| crystal | space group | system | theory | remark | result | experiment |
|---|---|---|---|---|---|---|
| Pd4Cu3Sn2 | C2/m | - | HSE | - | calculated band-gap energy 0.00 eV | - |
| PbCdSe2 | I-42d | - | DFT-LDA | - | calculated direct band gap 1.323 eV | - |
| Sr2Ca4SeTe5 | C2/m | - | HSE | doubtful | electron effective mass 0.35 mₑ | - |
| FePt2Ag | P4/mmm | - | SevenNet-0 (machine-learned potential) | - | formation energy per atom -0.06 eV atom⁻¹ | - |
| PbB2ZrO6 | R-3 | - | GGA-PBEsol | - | orientationally averaged effective hole mass (harmonic average) 1.863 mₑ; Voigt–Reuss–Hill shear modulus 45.67 GPa; E_Hill 120.6 GPa; C11 245.0 GPa; C12 90.35 GPa | - |
| Cu2MnSiSSe3 | Cm | - | HSE | - | largest atomic spin magnetic moment 4.472 Bohr magnetons | - |
| Pd2AuTe6 | P-31m | +1.2% (0001) biaxial strain | PET-OMAD-S (machine-learned potential) | - | mean atomic volume 24.5 Å^3/atom | - |
| Sc2GaSb | Cmcm | [001] axis strained by -3.6%, remaining dimensions unchanged | SOGGA | - | DOS within ~0.2 eV of E_F 0.525 states/eV per atom | - |
| Fe2Li6CuAg | Cm | - | PET-OMat-S (machine-learned potential) | without LO-TO splitting | ω_max(Γ) 429 cm-1 | - |
| L12 Ni3Sn | Pm-3m | +0.5% (001) biaxial strain | GGA-PBEsol | doubtful: the average over energy may be far from the value at the Fermi level itself, and can even change the other way | DOS within ~0.2 eV of E_F 0.703 states/eV per atom | - |
| Pt5NiSi6 | C2/m | - | r²SCAN | - | DOS within ~0.4 eV of E_F 0.331 states/eV per atom | - |
| YCo2Ge2 | I4/mmm | - | PET-OMat-S (machine-learned potential) | - | mean atomic volume 15.9 Å^3/atom | - |
| HgSnSeTe | P4/mmm | - | RPA@r²SCAN | - | total energy with respect to the Amm2 structure -82.84 meV atom⁻¹ | - |
| Co5Ni7 | Cmmm | - | GGA-PBEsol | - | mean atomic volume 10.4 Å^3/atom | - |
| Cu4Pd3Sn3 | P3m1 | - | GGA-PBEsol | - | reflectivity R(λ = 589 nm) 72.04 %; n(589 nm) 1.593; extinction coefficient at 589 nm 4.009; n(193 nm) 0.924; extinction coefficient at 193 nm 1.691 | - |
| CuCo4Ni3 | C2/m | - | GGA-PBEsol | - | mean atomic volume 10.5 Å^3/atom | - |
| GdMn2Si2 | I4/mmm | +0.8% biaxial strain in the (001) plane | optPBE-vdW | - | net magnetic moment μ 2.09 Bohr magnetons per atom | unstrained GdMn2Si2 (tetragonal ThCr2Si2-type, I4/mmm): saturation moment per atom = 0.9 μB (5 K, vibrating sample magnetometry) |
| ordered FeSn0.5Si0.5 | P4/mmm | - | vdW-DF2 | - | calculated band-gap energy 0.00 eV | - |
| MnIr3 | Cmcm | - | HSE | - | net magnetic moment μ 0.00 Bohr magnetons per atom | - |
| Ru3CoCu6Al2 | Cm | - | PET-OMat-S (machine-learned potential) | - | lowest zone-centre optic mode frequency (negative when imaginary) 85.40 cm-1 | - |
| beta-Sn | I41/amd | +2.25% shear strain between [110] and [001] | optB86b-vdW | - | DOS within ~0.2 eV of E_F 0.487 states/eV per atom; ⟨v_F⟩ 12.48 10⁵ m/s; energy relative to the unstrained structure 0.668 meV atom⁻¹; shear stress component 0.388 GPa | - |
| MgAg2HfSe4 | I-4 | - | GGA-PBEsol | - | bulk modulus B 53 GPa | - |
| Co2AgCu2 | R-3m | - | EAM (force field) | - | C44 36.23 GPa; Poisson's ratio from the Hill-averaged bulk and shear moduli 0.366; v_L (polycrystal) 4.580 km/s; polycrystalline transverse sound velocity 2.104 km/s; Debye temperature (elastic) 301.5 K | - |
| TlF | P63/mmc | - | r²SCAN+rVV10 | - | formation energy per atom -1.78 eV atom⁻¹ | TlF (orthorhombic, Pbcm): formation enthalpy = -327 kJ/mol (298 K) |
| MnSn3O8 | R-3m | - | HSE | - | strong-absorption edge at α = 10 × 10⁴ cm⁻¹ 3.847 eV; reflectivity R(λ = 589 nm) 14.67 %; n(589 nm) 2.241; extinction coefficient at 589 nm 0.000; n(193 nm) 2.284; extinction coefficient at 193 nm 0.999 | - |
| Hf3InP | Cmcm | +2.4% uniaxial strain along [010], other dimensions held | HISS | - | calculated band-gap energy 0.00 eV | - |
| ScAl3N4 | P-43m | - | r²SCAN | - | mean atomic volume 11.4 Å^3/atom | - |
| Pt10PbGe | Pmmm | - | HISS | - | calculated band-gap energy 0.00 eV | - |
| ScCo2Al5 | I4/mmm | - | PET-OMat-S (machine-learned potential) | - | C44 84.09 GPa; Poisson's ratio from the Hill-averaged bulk and shear moduli 0.207; v_L (polycrystal) 7.056 km/s; polycrystalline transverse sound velocity 4.291 km/s; Debye temperature (elastic) 577.9 K | - |
| In3Al2Sb2As3 | Imm2 | +3% (010) biaxial strain | r²SCAN | - | mean atomic volume 29.8 Å^3/atom | - |
| NiAg3O6 | Cmmm | - | CHGNet 0.3.0 (machine-learned potential) | doubtful: it relaxed to a cell whose proportions differ from the given one's by over 8% | bulk modulus B 117 GPa | - |
| Mg2Cd4Se2S3Te | Cm | under +5.4% shear between [100] and [010] | GLLB-SC | - | calculated band-gap energy 1.88 eV | - |